Relaxed structures from a DFT study of SiGe (F-43m) with N on 0.926% of the Ge sites (2.2×10²⁰ cm⁻³); ordered alloy, periodic array of neutral dopants, at the undoped r2SCAN lattice

They can include metastable forms, forms that only their symmetry keeps from distorting, and reference structures, such as a clean host or a free molecule. Many lattices were held, and may come from another functional.

A doped cell (107 Ge, 1 N and 108 Si atoms, net moment 1 μB), relaxed in r2SCAN on the undoped crystal's lattice:
216
Lattice="16.6404 0 0 0 16.6404 0 0 0 16.6404" pbc="T T T"
Ge 5.537 0.003 0.003
Ge 13.988 2.632 0.008
Ge 2.805 2.805 0.025
Ge 8.321 2.77 -0.001
Ge 0.003 5.537 0.003
Ge 5.56 5.56 0.004
Ge 2.77 8.321 -0.001
Ge 2.632 13.988 0.008
Si 15.409 15.409 1.013
Si 6.933 1.387 1.387
Si 12.482 1.384 1.384
Si 15.27 4.136 1.388
Si 4.186 4.186 1.409
Si 9.713 4.155 1.384
Si 1.387 6.933 1.387
Si 6.946 6.946 1.39
Si 12.487 6.923 1.384
Si 4.155 9.713 1.384
Si 9.716 9.716 1.384
Si 15.254 9.707 1.381
Si 1.384 12.482 1.384
Si 6.923 12.487 1.384
Si 12.496 12.496 1.376
Si 4.136 15.27 1.388
Si 9.707 15.254 1.381
Si 1.472 1.472 1.472
Ge 13.988 0.008 2.632
Ge 0.008 13.988 2.632
Ge 2.805 0.025 2.805
Ge 8.321 -0.001 2.77
Ge 0.025 2.805 2.805
Ge 5.562 2.782 2.782
Ge 11.097 2.771 2.771
Ge 13.873 5.533 2.765
Ge 2.782 5.562 2.782
Ge 8.331 5.551 2.771
Ge -0.001 8.321 2.77
Ge 5.551 8.331 2.771
Ge 11.101 8.322 2.767
Ge 2.771 11.097 2.771
Ge 8.322 11.101 2.767
Ge 13.874 11.106 2.762
Ge 5.533 13.873 2.765
Ge 11.106 13.874 2.762
Si 15.27 1.388 4.136
Si 15.265 12.56 4.076
Si 1.388 15.27 4.136
Si 12.56 15.265 4.076
Si 4.186 1.409 4.186
Si 9.713 1.384 4.155
Si 1.409 4.186 4.186
Si 6.949 4.166 4.166
Si 12.483 4.157 4.157
Si 4.166 6.949 4.166
Si 9.715 6.938 4.16
Si 15.257 6.927 4.154
Si 1.384 9.713 4.155
Si 6.938 9.715 4.16
Si 12.489 9.714 4.153
Si 4.157 12.483 4.157
Si 9.714 12.489 4.153
Si 6.927 15.257 4.154
Ge 0.003 0.003 5.537
Ge 13.873 2.765 5.533
Ge 11.1 5.547 5.547
Ge 8.322 8.322 5.545
Ge 13.871 8.319 5.539
Ge 5.547 11.1 5.547
Ge 11.094 11.094 5.54
Ge 16.636 11.138 5.499
Ge 2.765 13.873 5.533
Ge 8.319 13.871 5.539
Ge 13.877 13.877 5.523
Ge 11.138 16.636 5.499
Ge 5.56 0.004 5.56
Ge 2.782 2.782 5.562
Ge 8.331 2.771 5.551
Ge 0.004 5.56 5.56
Ge 5.55 5.55 5.55
Ge 2.771 8.331 5.551
Si 1.387 1.387 6.933
Si 6.946 1.39 6.946
Si 12.487 1.384 6.923
Si 4.166 4.166 6.949
Si 9.715 4.16 6.938
Si 15.257 4.154 6.927
Si 1.39 6.946 6.946
Si 6.936 6.936 6.936
Si 12.487 6.934 6.934
Si 4.16 9.715 6.938
Si 9.709 9.709 6.931
Si 15.258 9.724 6.908
Si 1.384 12.487 6.923
Si 6.934 12.487 6.934
Si 12.485 12.485 6.916
Si 4.154 15.257 6.927
Si 9.724 15.258 6.908
Si 15.257 15.257 6.924
Ge 2.77 -0.001 8.321
Ge -0.001 2.77 8.321
Ge 5.551 2.771 8.331
Ge 11.101 2.767 8.322
Ge 8.322 5.545 8.322
Ge 13.871 5.539 8.319
Ge 2.771 5.551 8.331
Ge 5.545 8.322 8.322
Ge 11.094 8.317 8.317
Ge 16.637 8.328 8.328
Ge 2.767 11.101 8.322
Ge 8.317 11.094 8.317
Ge 13.866 11.091 8.307
Ge 5.539 13.871 8.319
Ge 11.091 13.866 8.307
Ge 16.638 13.868 8.315
Ge 8.328 16.637 8.328
Ge 13.868 16.638 8.315
Si 4.155 1.384 9.713
Si 9.716 1.384 9.716
Si 15.254 1.381 9.707
Si 1.384 4.155 9.713
Si 6.938 4.16 9.715
Si 12.489 4.153 9.714
Si 4.16 6.938 9.715
Si 9.709 6.931 9.709
Si 15.258 6.908 9.724
Si 1.384 9.716 9.716
Si 6.931 9.709 9.709
Si 12.481 9.701 9.701
Si 4.153 12.489 9.714
Si 9.701 12.481 9.701
Si 15.251 12.474 9.695
Si 1.381 15.254 9.707
Si 6.908 15.258 9.724
Si 12.474 15.251 9.695
Ge 2.771 2.771 11.097
Ge 8.322 2.767 11.101
Ge 13.874 2.762 11.106
Ge 5.547 5.547 11.1
Ge 11.094 5.54 11.094
Ge 16.636 5.499 11.138
Ge 2.767 8.322 11.101
Ge 8.317 8.317 11.094
Ge 13.866 8.307 11.091
Ge 5.54 11.094 11.094
Ge 11.087 11.087 11.087
Ge 16.633 11.102 11.102
Ge 2.762 13.874 11.106
Ge 8.307 13.866 11.091
Ge 13.851 13.851 11.07
Ge 5.499 16.636 11.138
Ge 11.102 16.633 11.102
Ge 16.633 16.633 11.098
Si 1.384 1.384 12.482
Si 6.923 1.384 12.487
Si 12.496 1.376 12.496
Si 4.157 4.157 12.483
Si 9.714 4.153 12.489
Si 1.384 6.923 12.487
Si 6.934 6.934 12.487
Si 12.485 6.916 12.485
Si 4.153 9.714 12.489
Si 9.701 9.701 12.481
Si 15.251 9.695 12.474
Si 1.376 12.496 12.496
Si 6.916 12.485 12.485
Si 12.471 12.471 12.471
Si 15.228 15.228 12.456
Si 9.695 15.251 12.474
Si 15.265 4.076 12.56
Si 4.076 15.265 12.56
Ge 5.533 2.765 13.873
Ge 11.106 2.762 13.874
Ge 2.765 5.533 13.873
Ge 8.319 5.539 13.871
Ge 13.877 5.523 13.877
Ge 5.539 8.319 13.871
Ge 11.091 8.307 13.866
Ge 16.638 8.315 13.868
Ge 2.762 11.106 13.874
Ge 8.307 11.091 13.866
Ge 13.851 11.07 13.851
Ge 5.523 13.877 13.877
Ge 11.07 13.851 13.851
Ge 16.604 13.875 13.875
Ge 8.315 16.638 13.868
Ge 13.875 16.604 13.875
Ge 2.632 0.008 13.988
Ge 0.008 2.632 13.988
Si 15.228 12.456 15.228
Si 12.456 15.228 15.228
Si 4.136 1.388 15.27
Si 9.707 1.381 15.254
Si 1.388 4.136 15.27
Si 12.56 4.076 15.265
Si 6.927 4.154 15.257
Si 4.154 6.927 15.257
Si 9.724 6.908 15.258
Si 15.257 6.924 15.257
Si 1.381 9.707 15.254
Si 6.908 9.724 15.258
Si 12.474 9.695 15.251
Si 9.695 12.474 15.251
Si 4.076 12.56 15.265
Si 6.924 15.257 15.257
Si 15.409 1.013 15.409
Si 1.013 15.409 15.409
N 16.276 16.276 16.276
Ge 11.138 5.499 16.636
Ge 8.328 8.328 16.637
Ge 13.868 8.315 16.638
Ge 5.499 11.138 16.636
Ge 11.102 11.102 16.633
Ge 16.633 11.098 16.633
Ge 8.315 13.868 16.638
Ge 13.875 13.875 16.604
Ge 11.098 16.633 16.633

A doped cell (107 Ge, 1 N and 108 Si atoms), relaxed in r2SCAN on the undoped crystal's lattice:
216
Lattice="16.6404 0 0 0 16.6404 0 0 0 16.6404" pbc="T T T"
N 0 0 0
Ge 5.54 0 0
Ge 11.101 0 0
Ge 13.948 2.693 0.006
Ge 8.32 2.771 0
Ge 0 5.54 0
Ge 5.518 5.518 0
Ge 11.122 5.518 0
Ge 2.771 8.32 0
Ge 8.32 8.32 0
Ge 13.87 8.32 0
Ge 0 11.101 0
Ge 5.518 11.122 0
Ge 11.122 11.122 0
Ge 2.693 13.948 0.006
Ge 8.32 13.87 0
Si 1.176 1.176 1.176
Si 15.464 15.464 1.176
Si 6.93 1.384 1.384
Si 12.489 1.388 1.388
Si 4.109 4.109 1.382
Si 9.71 4.156 1.385
Si 15.253 4.152 1.388
Si 1.384 6.93 1.384
Si 6.92 6.92 1.383
Si 12.484 6.93 1.385
Si 4.156 9.71 1.385
Si 9.72 9.72 1.383
Si 15.256 9.71 1.384
Si 1.388 12.489 1.388
Si 6.93 12.484 1.385
Si 12.532 12.532 1.382
Si 4.152 15.253 1.388
Si 9.71 15.256 1.384
Ge 13.948 0.006 2.693
Ge 16.635 2.693 2.693
Ge 0.006 13.948 2.693
Ge 2.693 16.635 2.693
Ge 8.32 0 2.771
Ge 5.535 2.767 2.767
Ge 11.096 2.773 2.773
Ge 2.767 5.535 2.767
Ge 8.319 5.544 2.77
Ge 13.868 5.544 2.773
Ge 0 8.32 2.771
Ge 5.544 8.319 2.77
Ge 11.096 8.322 2.77
Ge 2.773 11.096 2.773
Ge 8.322 11.096 2.77
Ge 13.873 11.105 2.767
Ge 5.544 13.868 2.773
Ge 11.105 13.873 2.767
Si 4.109 1.382 4.109
Si 1.382 4.109 4.109
Si 15.258 12.532 4.109
Si 12.532 15.258 4.109
Si 9.71 1.385 4.156
Si 15.253 1.388 4.152
Si 6.928 4.155 4.155
Si 12.48 4.16 4.16
Si 4.155 6.928 4.155
Si 9.706 6.934 4.158
Si 15.255 6.93 4.156
Si 1.385 9.71 4.156
Si 6.934 9.706 4.158
Si 12.485 9.712 4.155
Si 4.16 12.48 4.16
Si 9.712 12.485 4.155
Si 1.388 15.253 4.152
Si 6.93 15.255 4.156
Ge 0 0 5.54
Ge 5.518 0 5.518
Ge 11.122 0 5.518
Ge 2.767 2.767 5.535
Ge 8.319 2.77 5.544
Ge 13.868 2.773 5.544
Ge 0 5.518 5.518
Ge 5.545 5.545 5.545
Ge 11.093 5.547 5.547
Ge 2.77 8.319 5.544
Ge 8.32 8.32 5.546
Ge 13.87 8.322 5.544
Ge 0 11.122 5.518
Ge 5.547 11.093 5.547
Ge 11.096 11.096 5.545
Ge 2.773 13.868 5.544
Ge 8.322 13.87 5.544
Ge 13.873 13.873 5.535
Si 1.384 1.384 6.93
Si 6.92 1.383 6.92
Si 12.484 1.385 6.93
Si 4.155 4.155 6.928
Si 9.706 4.158 6.934
Si 15.255 4.156 6.93
Si 1.383 6.92 6.92
Si 6.932 6.932 6.932
Si 12.483 6.934 6.934
Si 4.158 9.706 6.934
Si 9.708 9.708 6.932
Si 15.257 9.72 6.92
Si 1.385 12.484 6.93
Si 6.934 12.483 6.934
Si 12.485 12.485 6.928
Si 4.156 15.255 6.93
Si 9.72 15.257 6.92
Si 15.256 15.256 6.93
Ge 2.771 0 8.32
Ge 8.32 0 8.32
Ge 13.87 0 8.32
Ge 0 2.771 8.32
Ge 5.544 2.77 8.319
Ge 11.096 2.77 8.322
Ge 2.77 5.544 8.319
Ge 8.32 5.546 8.32
Ge 13.87 5.544 8.322
Ge 0 8.32 8.32
Ge 5.546 8.32 8.32
Ge 11.094 8.32 8.32
Ge 2.77 11.096 8.322
Ge 8.32 11.094 8.32
Ge 13.87 11.096 8.319
Ge 0 13.87 8.32
Ge 5.544 13.87 8.322
Ge 11.096 13.87 8.319
Si 4.156 1.385 9.71
Si 9.72 1.383 9.72
Si 15.256 1.384 9.71
Si 1.385 4.156 9.71
Si 6.934 4.158 9.706
Si 12.485 4.155 9.712
Si 4.158 6.934 9.706
Si 9.708 6.932 9.708
Si 15.257 6.92 9.72
Si 1.383 9.72 9.72
Si 6.932 9.708 9.708
Si 12.483 9.706 9.706
Si 4.155 12.485 9.712
Si 9.706 12.483 9.706
Si 15.255 12.484 9.71
Si 1.384 15.256 9.71
Si 6.92 15.257 9.72
Si 12.484 15.255 9.71
Ge 0 0 11.101
Ge 5.518 0 11.122
Ge 11.122 0 11.122
Ge 2.773 2.773 11.096
Ge 8.322 2.77 11.096
Ge 13.873 2.767 11.105
Ge 0 5.518 11.122
Ge 5.547 5.547 11.093
Ge 11.096 5.545 11.096
Ge 2.77 8.322 11.096
Ge 8.32 8.32 11.094
Ge 13.87 8.319 11.096
Ge 0 11.122 11.122
Ge 5.545 11.096 11.096
Ge 11.093 11.093 11.093
Ge 2.767 13.873 11.105
Ge 8.319 13.87 11.096
Ge 13.868 13.868 11.096
Si 1.388 1.388 12.489
Si 6.93 1.385 12.484
Si 12.532 1.382 12.532
Si 15.258 4.109 12.532
Si 4.16 4.16 12.48
Si 9.712 4.155 12.485
Si 1.385 6.93 12.484
Si 6.934 6.934 12.483
Si 12.485 6.928 12.485
Si 4.155 9.712 12.485
Si 9.706 9.706 12.483
Si 15.255 9.71 12.484
Si 1.382 12.532 12.532
Si 6.928 12.485 12.485
Si 12.48 12.48 12.48
Si 4.109 15.258 12.532
Si 9.71 15.255 12.484
Si 15.253 15.253 12.489
Ge 2.693 0.006 13.948
Ge 8.32 0 13.87
Ge 0.006 2.693 13.948
Ge 5.544 2.773 13.868
Ge 11.105 2.767 13.873
Ge 2.773 5.544 13.868
Ge 8.322 5.544 13.87
Ge 13.873 5.535 13.873
Ge 0 8.32 13.87
Ge 5.544 8.322 13.87
Ge 11.096 8.319 13.87
Ge 2.767 11.105 13.873
Ge 8.319 11.096 13.87
Ge 13.868 11.096 13.868
Ge 5.535 13.873 13.873
Ge 11.096 13.868 13.868
Ge 16.635 13.948 13.948
Ge 13.948 16.635 13.948
Si 4.152 1.388 15.253
Si 9.71 1.384 15.256
Si 12.532 4.109 15.258
Si 1.388 4.152 15.253
Si 6.93 4.156 15.255
Si 4.156 6.93 15.255
Si 9.72 6.92 15.257
Si 15.256 6.93 15.256
Si 1.384 9.71 15.256
Si 6.92 9.72 15.257
Si 12.484 9.71 15.255
Si 4.109 12.532 15.258
Si 9.71 12.484 15.255
Si 15.253 12.489 15.253
Si 6.93 15.256 15.256
Si 12.489 15.253 15.253
Si 15.464 1.176 15.464
Si 1.176 15.464 15.464
Ge 2.693 2.693 16.635
Ge 13.948 13.948 16.635
